Simulation summary

HfPtSn2S8 (C2/m) | MACE-MPA-0 (machine-learned potential) (remark: without LO-TO splitting) | ω_max(Γ) 322 cm^-1
Ga3AlBP5 (R3m), -2.25% [11-20] uniaxial strain, lateral dimensions fixed | r2SCAN (remark: without LO-TO splitting) | ω_max(Γ) 715 cm^-1
RbZnAlBr6 (P312) | PET-OMAD-S (machine-learned potential) (remark: without LO-TO splitting) | ω_max(Γ) 311 cm^-1
selenium (Se) (P3_121) | rev-vdW-DF2 (remark: without LO-TO splitting) | ω_max(Γ) 197 cm^-1 [measured: highest zone-centre phonon = 233 cm⁻¹ (trigonal, vibrational spectroscopy)]
yttrium niobate (YNbO4) (P2/c), at p = 5 GPa | PBEsol (remark: without LO-TO splitting) | ω_max(Γ) 806 cm^-1 [measured: YNbO4 (M fergusonite (monoclinic), C2/c) at ambient pressure: highest zone-centre phonon = 832 cm⁻¹ (Raman-active modes only, Raman spectroscopy)]
AgNCO (P21/m), +2% biaxial strain in the (001) plane, other dimensions held | rVV10 (remark: without LO-TO splitting) | ω_max(Γ) 2148 cm^-1 [measured: unstrained AgNCO (P21/m): highest zone-centre phonon = 2152 cm⁻¹ (powder, FT-IR absorption)]
Zr4Mo (C2/m) | PET-OMAD-S (machine-learned potential) (remark: without LO-TO splitting) | ω_max(Γ) 192 cm^-1
CsPbSbBr6 (P312) | PBEsol (remark: without LO-TO splitting) | ω_max(Γ) 163 cm^-1
ReAlPb (P4/nmm) | PET-OMAD-S (machine-learned potential) (remark: without LO-TO splitting) | ω_max(Γ) 362 cm^-1
BaAlAs2O8 (P-3m1), at the lattice parameters of BaAlP2O8 | r2SCAN (remark: without LO-TO splitting) | ω_max(Γ) 1077 cm^-1
SbI3Br2Cl6 (P-1), at p = 3 GPa | HSE06+D3(BJ) (remark: without LO-TO splitting) | ω_max(Γ) 390 cm^-1
C2HgN2 (I-42d), at p = 1.5 GPa | HSE06+D3(BJ) (remark: without LO-TO splitting) | ω_max(Γ) 2327 cm^-1 [measured: C2HgN2 (I-42d) at ambient pressure: highest zone-centre phonon = 2194 cm⁻¹ (infrared spectroscopy)]
silver aluminum oxide (AgAlO2) (P6_3/mmc) | r2SCAN (remark: without LO-TO splitting) | ω_max(Γ) 807 cm^-1 [measured: AgAlO2 (3-layer polytype, R-3m): highest zone-centre phonon = 711 cm⁻¹ (powder, Raman)]
SnGe6Si (P3m1) | PET-OMat-S (machine-learned potential) (remark: without LO-TO splitting) | ω_max(Γ) 348 cm^-1
Bi3InO (Pm-3m) | PBEsol (remark: without LO-TO splitting) | ω_max(Γ) 115 cm^-1
In2GaTeSe2 (P3m1), under uniaxial strain of +0.8% in the [11-20] direction | PET-OMAD-S+D3(BJ) (machine-learned potential) (remark: without LO-TO splitting) | ω_max(Γ) 256 cm^-1
dicobalt silicide (Co2Si) (Fm-3m), at the lattice parameters of Ir2Si | PBEsol (remark: without LO-TO splitting) | ω_max(Γ) 294 cm^-1
HfCuSi2 (P4/nmm) | HSE06 (remark: without LO-TO splitting) | ω_max(Γ) 355 cm^-1
Co7Cu (Fm-3m) | MACE-MPA-0 (machine-learned potential) (remark: without LO-TO splitting) | ω_max(Γ) 263 cm^-1
In4AlP5 (I-4m2) | PBEsol (remark: without LO-TO splitting) | ω_max(Γ) 406 cm^-1
silicon dioxide (SiO2) (P6_322), sheared by +1.12% between the [11-20] and [1-100] axes | r2SCAN+D4 (remark: without LO-TO splitting) | ω_max(Γ) 1258 cm^-1 [measured: unstrained SiO2 (rutile (stishovite), P42/mnm): highest zone-centre phonon = 967 cm⁻¹ (Raman scattering)]
W3Zn2CdAl6 (Fmmm) | PBEsol (remark: without LO-TO splitting) | ω_max(Γ) 392 cm^-1
Ba2Ag (I4/mcm), at the lattice parameters of Ca2Ag | PET-OMat-S (machine-learned potential) (remark: without LO-TO splitting) | ω_max(Γ) 137 cm^-1
GeSi10C (P3m1), +0.75% (11-20) biaxial strain | MACE-MPA-0 (machine-learned potential) (remark: without LO-TO splitting) | ω_max(Γ) 628 cm^-1